First-principles data

r2SCAN run on hexagonal Ga3Ag2La (P6/mmm), (11-21) slab finished: vacuum work function = 3.97 eV
r2SCAN run on cubic BiPdLi (F-43m), (331) slab finished: surface energy per unit area = 0.71 J m-2
r2SCAN+U run on orthorhombic VTiLiO4 (Imma) finished: net spin moment = 0.00 μ_B/atom
r2SCAN run on monoclinic SrSiN2 (P2_1/c) finished: V/N = 13.8 Å³ per atom; vs observed: volume = 13.71 Å³/atom (150 K, diffraction)
r2SCAN+rVV10 run on tetragonal Bi2GaTe (P4/mmm) finished: formation energy = 0.00 eV atom⁻¹
r2SCAN run on tetragonal Pt5CaAs (P4/mmm) finished: K0 = 177 GPa
RPBE run on CaBe2Ge2-type Ni2ThP2, (100) slab, slab: large finished: Ead of H using RPBE = -0.655 eV
r2SCAN+rVV10 run on Pd4Te3Br4 (P-1), (011) surface finished: ionisation energy I at the semilocal level = 6.06 eV, semi-local DFT electron affinity (EA) = 5.32 eV
r2SCAN run on thorutite (thorium titanate), (10-1) slab finished: surface energy per unit area = 0.93 J m-2
HSE06 run on TiTaN3 (P21/c) finished: V/N = 9.5 Å³ per atom
r2SCAN+rVV10 run on cubic ordered Ge0.125Si0.875 (P-43m) finished: modulus of rigidity = 67 GPa, tensile modulus = 163 GPa
HSE06 run on orthorhombic distrontium silicide finished: V/N = 33.4 Å³ per atom; vs observed: volume = 33.35 Å³/atom (diffraction)
r2SCAN run on brucite Mg(OH)2 (P-3m1) finished: net spin moment = 0.00 μ_B/atom
r2SCAN+rVV10 run on B1 magnesium sulfide finished: crystal density = 2.69 g cm⁻³, E_compound − E_competing phases = -847 meV atom⁻¹, crystal binding energy relative to isolated atoms = 4.14 eV atom⁻¹; vs observed: density = 2.68 g/cm³ (cubic, theoretical density), cohesive energy = 4 eV per atom (from formation heats)
PBE0 run on orthorhombic IrSr23Ba8O32 (Pmmm) finished: crystal density = 5.46 g cm⁻³, E_compound − E_competing phases = 104 meV atom⁻¹
r2SCAN+rVV10 run on Sr4GaSb (Pnma), (102) surface finished: surface energy per unit area = 0.61 J m-2
RPBE run on full-Heusler TiRu2Si, (110) slab, slab: large finished: Ead of H using RPBE = -0.614 eV
r2SCAN run on trigonal Al5ZnCu4 (P-3m1), (10-10) slab finished: vacuum work function = 4.59 eV
r2SCAN+rVV10 run on tetragonal silicon disulfide (I-42d), (112) slab finished: surface energy per unit area = 0.80 J m-2
r2SCAN run on zinc silicate phase II, neutral V_O defect finished: change in total cell magnetization due to one vacancy = 0.00 μ_B
a learned potential, on slabs that it relaxed and DFT didn't run on TbCoSi (P4/nmm) finished: ⟨γ⟩_Wulff (MLIP-relaxed slabs, not DFT-relaxed) = 1.50 J m-2, area fraction of the dominant facet family in the Wulff shape (MLIP-relaxed slabs, no DFT relaxation) = 38 %, flatness of the equilibrium crystal shape from slabs relaxed with a machine-learning potential rather than DFT = 1.698, elongation of the equilibrium crystal shape from slabs relaxed with a machine-learned potential rather than DFT = 1, sphericity Ψ of the Wulff construction from slabs optimized with a machine-learned interatomic potential and not with DFT = 0.89
r2SCAN+rVV10 run on tetragonal potassium tetracyanothallate(III) (I4_1/a) finished: net spin moment = 0.00 μ_B/atom
r2SCAN run on orthorhombic PdNb2Ta2 (Fmmm), (001) slab finished: surface energy per unit area = 1.83 J m-2
r2SCAN run on TaSn (P213), (210) surface finished: vacuum work function = 4.43 eV
a search for surface states (r2SCAN) run on monoclinic ZnCu2GeTe2S2 (C2) (remark: a narrow gap among heavy atoms, without spin-orbit coupling) finished: calculated band gap narrowing due to unoccupied surface states = 0.00 eV, calculated energy by which filled surface states extend into the bandgap = 0.00 eV, calculated energy range of the band gap covered by surface states = 0.00 eV
r2SCAN run on orthorhombic CeCs2O3 (Cmc2_1) finished: net spin moment = 0.00 μ_B/atom
the study of adsorption in BEEF-vdW (on RPBE's structures) run on orthorhombic Sn4Ag4Lu3 (Immm), (121) slab finished: BEEF-vdW ensemble spread of the O* binding energy = 0.44 eV, BEEF-vdW uncertainty in the adsorption energy of OOH = 0.38 eV, standard deviation of E_ads(O) − E_ads(OOH) over the BEEF-vdW ensemble = 0.26 eV
r2SCAN+rVV10 run on K2TeS3 (P-3) finished: hole effective mass in the lightest direction = 1.60 m_e, hole effective mass in the heaviest direction = 2.51 m_e, energy separation between the VBM and the opposite-spin valence band edge = 0.00 eV, VB1–VB2 splitting at the VBM = 0.37 eV
r2SCANh run on tetragonal ordered BeSe0.5S0.5 (P-4m2) finished: net spin moment = 0.00 μ_B/atom
the study of a defect (r2SCAN, against HSE06's band edges) run on alumotantite (aluminum tantalate), Li_Al defect finished: ΔEf of the defect at midgap under optimal growth conditions for its formation = 0.76 eV, defect formation energy at mid-gap on the lowest-energy site under the most favorable growth conditions = 0.76 eV
r2SCAN run on orthorhombic ZnMg4Ca (Pmma) finished: K0 = 37 GPa
RPBE run on orthorhombic NiTaSi (Pnma), (101) slab (remark: on (101), next to Ni and Ta) finished: RPBE energy barrier for dissociative chemisorption of N2(g) = 0.18 eV, DFT-RPBE N2 dissociation barrier relative to the adsorbed molecule = 0.86 eV, ETS for N2 dissociation in RPBE = 0.176 eV